{"formula": "tetragonal BaMn2Sb2", "sg": "I4/mmm, no. 139", "case": "constrained to the BaMn2As2 lattice", "measured": "unstrained BaMn2Sb2 (tetragonal ThCr2Si2-type, I4/mmm): ordered moment 3.83 μB (single crystal, for Mn, 6 K, single-crystal neutron diffraction)", "xc": "LDA", "electronic density of states near the Fermi level (within about 0.2 eV) [states/eV per atom]": 0.586, "largest atomic spin magnetic moment [Bohr magnetons]": 2.704}